Simulation summary

crystal & symmetry & case & lab value & theory & volume [Å³ per atom] \\
\hline
triclinic AuCa₇Sr₈O₁₆ & P1̄ & - & - & r²SCAN0 & 15.4 \\
Cu3Pt3Ru4Ir2O24 & P2 & - & - & DFT-r2SCAN & 10.4 \\
monoclinic Ga₈In₇SbP₁₆ & C2 & spin-paired calculation & - & r²SCANh & 22.9 \\
X1 phase yttrium oxyorthosilicate & - & - & Y2SiO5 (C2/c): volume 13.32 Å³/atom (diffraction) & DFT-r2SCAN & 12.5 \\
monoclinic mercury titanate & C2/c & - & - & DFT-r2SCAN & 13.7 \\
hexagonal Ta₃KSi₆N₁₂ & P6̄2m & - & - & DFT-r2SCAN & 12.3 \\
BeGa2N2 & Cm & - & - & DFT-r2SCAN & 11.3 \\
CdI2-type magnesium dibromide & - & - & - & r²SCAN+rVV10 & 26.4 \\
LiNi2Al & Fm-3m & - & - & DFT-r2SCAN & 11.1 \\
monoclinic W₇Hf & C2/m & - & - & DFT-r2SCAN & 16.4 \\
Ag3PbZn4In(AsO4)6 & C2 & - & - & DFT-r2SCAN & 12.7 \\
tetragonal InAg₂Pt₅ & P4/mmm & - & - & DFT-r2SCAN & 16.2 \\
triclinic Ga₂Cu₂Li₄Cs₄Se₅S₃ & P1 & - & - & DFT-r2SCAN & 25.1 \\
TaSbO4F2 & Pnma & - & - & r²SCAN+rVV10 & 14.5 \\
Ti3C & P-6m2 & - & - & DFT-PBEsol & 13.9 \\
monoclinic zinc molybdenum oxide & - & - & ZnMoO4 (P-1): volume 14.27 Å³/atom (diffraction) & DFT-r2SCAN & 10.9 \\